Computed values

We ran PET-OMAD-S (machine-learned potential) on In2AlSb3 (space group Imm2) and found that its direction-averaged lattice contribution to the thermal conductivity at room temperature is 10.44 W m-1 K-1 and its directionally averaged lattice thermal conductivity at room temperature without isotope scattering is 10.49 W m-1 K-1.
We ran PET-MAD-S 1.6 (machine-learned potential) on ZnAl2O4 spinel (space group Fd-3m) (-1.5% biaxial strain in the (001) plane) and found that its direction-averaged lattice contribution to the thermal conductivity at room temperature is 28.39 W m-1 K-1, its lattice thermal conductivity κ⊥ (normal to c) at room temperature is 29.21 W m-1 K-1, its κph ∥ c at room temperature is 26.75 W m-1 K-1 and its directionally averaged lattice thermal conductivity at room temperature without isotope scattering is 29.30 W m-1 K-1. When unstrained ZnAl2O4 (Fd-3m) is measured, the thermal conductivity is 27.3 W/(m K) (ceramic, 97.0% dense, xenon flash).
We ran PET-OMat-S (machine-learned potential) on InGa3P4 (space group Pmm2) and found that its direction-averaged lattice contribution to the thermal conductivity at room temperature is 40.53 W m-1 K-1 and its directionally averaged lattice thermal conductivity at room temperature without isotope scattering is 42.01 W m-1 K-1.
When Ga2AlP2Sb (space group I-4m2) (pressure: 1.5 GPa) is calculated with PET-OMat-S (machine-learned potential), the direction-averaged lattice contribution to the thermal conductivity at room temperature is 16.98 W m-1 K-1, the lattice thermal conductivity κ⊥ (normal to c) at room temperature is 19.88 W m-1 K-1 and the directionally averaged lattice thermal conductivity at room temperature without isotope scattering is 17.25 W m-1 K-1.
When GaAl2P2As (space group P3m1) is calculated with PET-OMAD-S (machine-learned potential), the direction-averaged lattice contribution to the thermal conductivity at room temperature is 37.16 W m-1 K-1, the lattice thermal conductivity κ⊥ (normal to c) at room temperature is 40.98 W m-1 K-1, the κph ∥ c at room temperature is 29.52 W m-1 K-1 and the directionally averaged lattice thermal conductivity at room temperature without isotope scattering is 37.65 W m-1 K-1.
When hexagonal LiO (space group P63/mmc) (-1% uniaxial strain along [11-20]) is calculated with PET-OMAD-S+D3(BJ) (machine-learned potential), the direction-averaged lattice contribution to the thermal conductivity at room temperature is 8.852 W m-1 K-1, the lattice thermal conductivity κ⊥ (normal to c) at room temperature is 9.486 W m-1 K-1, the κph ∥ c at room temperature is 7.585 W m-1 K-1 and the directionally averaged lattice thermal conductivity at room temperature without isotope scattering is 8.955 W m-1 K-1.
When GeSi7 (space group P-4m2) (+4.5% biaxial strain in the (001) plane) is calculated with PET-OMat-S (machine-learned potential), the direction-averaged lattice contribution to the thermal conductivity at room temperature is 53.22 W m-1 K-1, the lattice thermal conductivity κ⊥ (normal to c) at room temperature is 65.59 W m-1 K-1, the κph ∥ c at room temperature is 28.48 W m-1 K-1 and the directionally averaged lattice thermal conductivity at room temperature without isotope scattering is 58.15 W m-1 K-1.
We ran GGA-PBEsol on Cd3HgSeTe3 (space group R3m) (remark: doubtful) and found that its direction-averaged lattice contribution to the thermal conductivity at room temperature is 1.845 W m-1 K-1, its lattice thermal conductivity κ⊥ (normal to c) at room temperature is 2.107 W m-1 K-1, its κph ∥ c at room temperature is 1.321 W m-1 K-1 and its directionally averaged lattice thermal conductivity at room temperature without isotope scattering is 1.858 W m-1 K-1.
When half-Heusler NaMgP is calculated with r²SCAN, the direction-averaged lattice contribution to the thermal conductivity at room temperature is 7.546 W m-1 K-1 and the directionally averaged lattice thermal conductivity at room temperature without isotope scattering is 7.685 W m-1 K-1.
We ran GGA-PBEsol on Cd3Mg2S5 (space group R3m) (remark: doubtful) and found that its direction-averaged lattice contribution to the thermal conductivity at room temperature is 8.545 W m-1 K-1, its lattice thermal conductivity κ⊥ (normal to c) at room temperature is 10.35 W m-1 K-1, its κph ∥ c at room temperature is 4.925 W m-1 K-1 and its directionally averaged lattice thermal conductivity at room temperature without isotope scattering is 8.820 W m-1 K-1.
We ran GGA-PBEsol on Mg2Hg3Zn3Se8 (space group P3m1) (remark: doubtful) and found that its direction-averaged lattice contribution to the thermal conductivity at room temperature is 1.419 W m-1 K-1, its κph ∥ c at room temperature is 0.580 W m-1 K-1 and its directionally averaged lattice thermal conductivity at room temperature without isotope scattering is 1.452 W m-1 K-1.
We ran GGA-PBEsol on MgCdAl4O8 (space group F-43m) (remark: doubtful) and found that its direction-averaged lattice contribution to the thermal conductivity at room temperature is 12.20 W m-1 K-1 and its directionally averaged lattice thermal conductivity at room temperature without isotope scattering is 12.41 W m-1 K-1.
We ran PET-OMat-S (machine-learned potential) on strontium zirconate (space group C2/m) and found that its direction-averaged lattice contribution to the thermal conductivity at room temperature is 4.935 W m-1 K-1 and its directionally averaged lattice thermal conductivity at room temperature without isotope scattering is 4.952 W m-1 K-1. In experiments on SrZrO3 (Pnma), the thermal conductivity is 0.0226 W/(cm K) (ceramic, 298.2 K, 88% dense).
We ran GGA-PBEsol on calcium telluride (space group P63/mmc) and found that its direction-averaged lattice contribution to the thermal conductivity at room temperature is 6.097 W m-1 K-1, its lattice thermal conductivity κ⊥ (normal to c) at room temperature is 3.799 W m-1 K-1, its κph ∥ c at room temperature is 10.69 W m-1 K-1 and its directionally averaged lattice thermal conductivity at room temperature without isotope scattering is 6.248 W m-1 K-1.
When sphalerite zinc selenide (-1.5% [111] uniaxial strain) is calculated with r²SCAN, the direction-averaged lattice contribution to the thermal conductivity at room temperature is 20.63 W m-1 K-1, the lattice thermal conductivity κ⊥ (normal to c) at room temperature is 20.23 W m-1 K-1, the κph ∥ c at room temperature is 21.41 W m-1 K-1 and the directionally averaged lattice thermal conductivity at room temperature without isotope scattering is 21.88 W m-1 K-1. Experiment gives unstrained ZnSe (F-43m) a thermal conductivity of 18 W/(m K) (polycrystal, CVD) and a thermal conductivity of 19 W/(m K) (300 K). Experiment gives unstrained ZnSe (cubic, F-43m) a thermal conductivity of 18 W/(m K) (single crystal).
When aluminum arsenate (space group I-4) is calculated with PET-OMat-S+D3(BJ) (machine-learned potential), the direction-averaged lattice contribution to the thermal conductivity at room temperature is 12.92 W m-1 K-1, the lattice thermal conductivity κ⊥ (normal to c) at room temperature is 14.35 W m-1 K-1, the κph ∥ c at room temperature is 10.05 W m-1 K-1 and the directionally averaged lattice thermal conductivity at room temperature without isotope scattering is 12.92 W m-1 K-1.
When zinc-blende ZnS (space group F-43m) is calculated with GGA-PBEsol, the direction-averaged lattice contribution to the thermal conductivity at room temperature is 43.02 W m-1 K-1 and the directionally averaged lattice thermal conductivity at room temperature without isotope scattering is 49.86 W m-1 K-1. As measured, it has a thermal conductivity of 27 W/(m K) (m-ZnS grade).
We ran r²SCAN on LiNbSeO6 (space group R3) and found that its direction-averaged lattice contribution to the thermal conductivity at room temperature is 9.165 W m-1 K-1, its lattice thermal conductivity κ⊥ (normal to c) at room temperature is 8.723 W m-1 K-1, its κph ∥ c at room temperature is 10.05 W m-1 K-1 and its directionally averaged lattice thermal conductivity at room temperature without isotope scattering is 9.208 W m-1 K-1.
We ran PET-OMAD-S (machine-learned potential) on AlB2N3 (space group P63mc) (pressure: 12 GPa) and found that its direction-averaged lattice contribution to the thermal conductivity at room temperature is 136.1 W m-1 K-1, its lattice thermal conductivity κ⊥ (normal to c) at room temperature is 162.2 W m-1 K-1, its κph ∥ c at room temperature is 84.02 W m-1 K-1 and its directionally averaged lattice thermal conductivity at room temperature without isotope scattering is 146.2 W m-1 K-1.
When ilmenite-type magnesium metasilicate (+3% [0001] uniaxial strain) is calculated with PET-OMAD-S (machine-learned potential), the direction-averaged lattice contribution to the thermal conductivity at room temperature is 17.87 W m-1 K-1, the lattice thermal conductivity κ⊥ (normal to c) at room temperature is 20.07 W m-1 K-1, the κph ∥ c at room temperature is 13.47 W m-1 K-1 and the directionally averaged lattice thermal conductivity at room temperature without isotope scattering is 18.15 W m-1 K-1. Experiment gives unstrained MgSiO3 (enstatite, Pbca) a thermal conductivity of 4.47 W/(m K) (293 K) and a thermal conductivity of 4.34 W/(m K) (293 K).
We ran GGA-PBEsol on Sc3Ga2N5 (space group R-3m) (remark: doubtful) and found that its direction-averaged lattice contribution to the thermal conductivity at room temperature is 8.837 W m-1 K-1, its κph ∥ c at room temperature is 5.566 W m-1 K-1 and its directionally averaged lattice thermal conductivity at room temperature without isotope scattering is 8.885 W m-1 K-1.
We ran PET-OMAD-S (machine-learned potential) on hafnium oxide (space group P42/nmc) (biaxially strained by -1.2% in the (001) plane) and found that its direction-averaged lattice contribution to the thermal conductivity at room temperature is 5.221 W m-1 K-1, its lattice thermal conductivity κ⊥ (normal to c) at room temperature is 5.617 W m-1 K-1, its κph ∥ c at room temperature is 4.430 W m-1 K-1 and its directionally averaged lattice thermal conductivity at room temperature without isotope scattering is 5.227 W m-1 K-1. When unstrained HfO2 (monoclinic, P21/c) is measured, the thermal conductivity is 1.14 W/(m K). When unstrained HfO2 (phase not stated) is measured, the thermal conductivity is 1.14 W/(m K) (298 to 698 K) and the thermal conductivity is 1.67 W/(m K) (311 K).
We ran PET-OMat-S (machine-learned potential) on B3As2Sb (space group P3m1) (biaxially strained by -2.25% in the (10-10) plane) and found that its direction-averaged lattice contribution to the thermal conductivity at room temperature is 303.5 W m-1 K-1, its lattice thermal conductivity κ⊥ (normal to c) at room temperature is 359.3 W m-1 K-1, its κph ∥ c at room temperature is 192.0 W m-1 K-1 and its directionally averaged lattice thermal conductivity at room temperature without isotope scattering is 351.4 W m-1 K-1.
When InGaAl2P4 (space group P-42m) is calculated with PET-OMat-S+D3(BJ) (machine-learned potential), the direction-averaged lattice contribution to the thermal conductivity at room temperature is 30.11 W m-1 K-1, the lattice thermal conductivity κ⊥ (normal to c) at room temperature is 31.89 W m-1 K-1, the κph ∥ c at room temperature is 26.54 W m-1 K-1 and the directionally averaged lattice thermal conductivity at room temperature without isotope scattering is 30.42 W m-1 K-1.